Computed values

According to DFT-LDA, Cd2SSe (space group R-3m) (remark: doubtful: it includes the strain energy of another functional's geometry) has an energy of formation of -0.5 eV per atom. At the GGA-PBEsol level, Ag3Cu3Sn2 (space group Pmm2) (-1.5% biaxial strain in the (001) plane, other dimensions held) shows a mean distance to the nearest neighbour of 2.718 Å, a shortest distance from Cu to its first shell of neighbours of 2.681 Å and a longest distance from Cu to its first shell of neighbours of 2.996 Å. At the GGA-PBEsol level, distorted inverse spinel LiCuVO₄ ((010) in-plane biaxial strain of -1.5%) shows a longest distance from O to its first shell of neighbours of 2.116 Å. According to HSE06@PBE, Si₂GeN₄ (space group P2₁/m) (uniaxial [010] strain of +1%) has a calculated band gap of 5.1 eV. According to DFT-LDA, CdHgSe2 (space group P3m1) has a volume of 27 Å³ per atom. According to SevenNet-0 (machine-learned potential), HfCrN₂ (space group P-6m2) has a volume of 10 Å³ per atom. At the GGA-PBE level, Zn3SeTe2 (space group P-3m1) (remark: doubtful: it includes the strain energy of another functional's geometry) shows an energy of formation of -0.2 eV per atom. According to rev-vdW-DF2, SnSiTe (space group P4/nmm) has an energy of formation of 0.2 eV per atom. According to GGA-PBEsol, LiInPI (space group R3m) (P = 0.5 GPa) has a lattice constant a of 4.040 Å, a lattice constant c of 20.33 Å, a density of 4.848 g/cm³, a mean distance to the nearest neighbour of 2.698 Å, a shortest distance from P to its first shell of neighbours of 2.528 Å and a longest distance from P to its first shell of neighbours of 2.528 Å. Experiment gives Tl3AsS3 (R3m) at ambient pressure a volume of 26.41 Å³/atom (diffraction). At the GGA-PBEsol level, Tl₃AsS₃ (space group R3m) (P = 0.5 GPa) shows a volume of 25 Å³ per atom. At the GGA-PBE level, SiSn (space group C222) shows an energy of formation of 0.3 eV per atom. At the SevenNet-0 (machine-learned potential) level, W₇Co (space group C2/m) (remark: not the ground state) shows a volume of 16 Å³ per atom.